{"compound": "MgLa2CN", "space_group": "Cmme", "system": "superlattice, 2/2 stacking", "method": "r²SCAN", "calculated VBM–CBM gap [eV]": 0.00}
{"compound": "Zr8NiPtAlGa", "space_group": "P422", "system": "superlattice, 1/1 stacking", "method": "HSE03", "calculated VBM–CBM gap [eV]": 0.00}
{"compound": "chalcopyrite CuGaS2", "space_group": "I-42d", "experiment": "band gap = 2.5 eV (chalcopyrite)", "method": "HSE06", "calculated VBM–CBM gap [eV]": 2.19}
{"compound": "MgLa2N2", "space_group": "I4/mmm", "method": "HSE06", "calculated VBM–CBM gap [eV]": 0.00}
{"compound": "Rb2Pb2AsBi", "space_group": "P3m1", "method": "AM05", "remark": "doubtful", "calculated VBM–CBM gap [eV]": 0.21}
{"compound": "ordered MoAs0.5P0.5", "space_group": "Pmm2", "system": "superlattice, 2/2 stacking", "method": "r²SCAN", "calculated VBM–CBM gap [eV]": 0.00}
{"compound": "Ba2PtCuBi2", "space_group": "P-6m2", "method": "BLYP", "calculated VBM–CBM gap [eV]": 0.00}
{"compound": "ordered Hf0.5Ti0.5Cr2", "space_group": "Pmma", "system": "superlattice, 2/2 stacking", "method": "r²SCAN+rVV10", "calculated VBM–CBM gap [eV]": 0.00}
{"compound": "VIr3", "space_group": "Pm-3m", "method": "LDA", "calculated VBM–CBM gap [eV]": 0.00}
{"compound": "CsKRbAu3As2", "space_group": "R-3m", "system": "2 + 2 superlattice", "method": "r²SCAN", "calculated VBM–CBM gap [eV]": 1.44}
{"compound": "CaCdO2", "space_group": "P4/nmm", "system": "superlattice, 4/4 stacking", "experiment": "Cd0.5Ca0.5O (alloy, Fm-3m): optical gap = 2.83 eV", "method": "GW (G0W0 from r²SCAN)", "calculated VBM–CBM gap [eV]": 1.82}
{"compound": "Ba2CPNIBr", "space_group": "Pm", "system": "superlattice, 2/2 stacking", "method": "evGW0@r²SCAN", "calculated VBM–CBM gap [eV]": 4.65}
{"compound": "GeSb2Se4", "system": "sheet", "method": "r²SCAN+rVV10", "calculated VBM–CBM gap [eV]": 0.27}
{"compound": "Cu4Ge2Se3S3", "space_group": "Pmm2", "system": "1 + 1 superlattice", "method": "HSE06", "remark": "doubtful", "calculated VBM–CBM gap [eV]": 0.26}
{"compound": "Ag2AlFeCl6I2", "space_group": "P1", "system": "superlattice, 2/2 stacking", "method": "HSE06", "calculated VBM–CBM gap [eV]": 2.50}
{"compound": "ordered Cd0.5Zn0.25Hg0.25S", "space_group": "Pm", "system": "superlattice, 1/1 stacking", "method": "HSE06@PBE", "calculated VBM–CBM gap [eV]": 1.62}
{"compound": "Sr3Pb3Sn2O2", "space_group": "R-3m", "system": "superlattice, 1/1 stacking", "method": "HISS", "calculated VBM–CBM gap [eV]": 0.00}
{"compound": "NaAgCdS2", "space_group": "P3m1", "method": "GGA-PBEsol", "calculated VBM–CBM gap [eV]": 0.00}
{"compound": "WMoAs2Br2", "space_group": "P3m1", "method": "LDA", "calculated VBM–CBM gap [eV]": 0.49}
{"compound": "Y2Pt4PbGe", "space_group": "P-3m1", "system": "superlattice, 1/1 stacking", "method": "GGA-PBEsol", "calculated VBM–CBM gap [eV]": 0.00}
{"compound": "NaAgCdSeS", "space_group": "P3m1", "system": "superlattice, 3/3 stacking", "method": "CAM-B3LYP", "calculated VBM–CBM gap [eV]": 3.30}
{"compound": "Ca2HfTiSb4", "space_group": "P2/m", "system": "1 + 1 superlattice", "method": "WC", "calculated VBM–CBM gap [eV]": 0.00}
{"compound": "Rb2CuAuC4", "space_group": "P4/mmm", "system": "superlattice, 2/2 stacking", "method": "HSE06", "calculated VBM–CBM gap [eV]": 2.99}
{"compound": "VSiO2", "space_group": "R-3m", "method": "GGA-PBEsol", "calculated VBM–CBM gap [eV]": 0.00}